DFT results

cubic antiperovskite Ca₃SnO, (110) in-plane biaxial strain of +2.25%
functional: r²SCAN
mean atomic volume: 23.2 Å³ per atom
observed: unstrained Ca3SnO (Pm-3m): volume 22.59 Å³/atom (diffraction)

trigonal TiSi₂C₃ (P3m1), (10-10) in-plane biaxial strain of +0.5%
functional: r²SCAN
ΔE vs. the undeformed cell: 0.769 meV/atom
half-trace of the in-plane stress tensor (compression negative): 2.287 GPa

Pd2Au7 (P-31m)
functional: PBEsol+DMFT
largest long-lived d-shell local moment in the paramagnetic state: 0.018 μB
instantaneous d-shell moment (maximum over sites): 0.607 μB
quasiparticle mass enhancement: 1.015

Pb3Ge2S2Se3 (R3m)
functional: HSE06
computed direct gap Eg,dir: 0.830 eV
hole effective mass mh* harmonically averaged over directions: 0.173 m0

InFeB2O6 (R-3), -2% uniaxial strain along [11-20]
functional: PBEsol+DMFT
remark: not the ground state
computed bandgap energy: 4.68 eV

zinc-blende AlP (F-43m), -1% uniaxial strain along [110]
functional: PET-OMAD-S (machine-learned potential)
mean phonon thermal conductivity κph at a temperature of 300 K: 87.95 W/(m K)
orientation-averaged phonon thermal conductivity at 300 K for isotopically pure material: 87.95 W/(m K)
observed: unstrained AlP (zincblende, F-43m): thermal conductivity 90 W/(m K) (298 K)

AuCu (Pm-3m)
functional: SCAN+rVV10
formation energy: -0.10 eV atom⁻¹
observed: AuCu (AuCu I, P4/mmm): formation enthalpy -17.9 kJ/mol (298 K)

monoclinic Cs₂Pb₂Br₃Cl₃ (Cm)
functional: LDA
remark: doubtful: it relaxed to a cell whose proportions differ from the given one's by over 8%
isotropic aggregate VP: 2.669 km/s
vt (polycrystal): 1.339 km/s
elastic-constant Debye temperature TD: 140.1 K

B33 ZrPd
functional: HSE06
DOS within ~0.2 eV of EF: 0.409 states/eV per atom
Fermi-surface average of vF: 4.411 10⁵ m/s

rhombohedral GeSnSSe (R-3m)
functional: PBEsol
Voigt–Reuss–Hill shear modulus: 39.35 GPa
Young's modulus E in the Hill approximation: 97.74 GPa
C11: 111.9 GPa
C12: 28.21 GPa
C13: 47.84 GPa
C33: 96.35 GPa

tetragonal YMoSn (P4/nmm)
functional: r2SCAN+rVV10
DOS within ~0.2 eV of EF: 0.962 states/eV per atom

tetragonal ordered Mg₀.₅Zn₀.₅Ag (P4/mmm)
functional: TM
DOS within ~0.2 eV of EF: 0.262 states/eV per atom

rhombohedral CsIrTe₂ (R-3m), +0.75% uniaxial strain parallel to [0001]
functional: DD-r2SCANH
computed direct gap Eg,dir: 1.665 eV

tetragonal Zr₈Fe₃Ge (P422)
functional: r2SCAN+SOC
DOS within ~0.4 eV of EF: 1.128 states/eV per atom
largest atomic spin magnetic moment: 2.282 μB
magnitude of the largest atomic orbital magnetic moment: 0.051 μB

tetragonal Na₂HgSnS₄ (I-4)
functional: PBEsol
mean clamped-ion dielectric constant: 5.110
polarization-averaged long-wavelength refractive index: 2.260

rhombohedral ordered GaSb₀.₇₅As₀.₂₅ (R3m)
functional: PBEsol
wavenumber of the lowest-lying optical phonon at the Brillouin zone centre (negative if imaginary): 37.19 cm⁻¹
mean phonon thermal conductivity κph at a temperature of 300 K: 17.49 W/(m K)
basal-plane (⊥ c) lattice thermal conductivity at T = 300 K: 18.25 W/(m K)
orientation-averaged phonon thermal conductivity at 300 K for isotopically pure material: 17.82 W/(m K)
observed: GaSb0.75As0.25 (alloy, F-43m): thermal conductivity 0.058 W/(cm K) (ceramic, 300 K, total, hot pressed)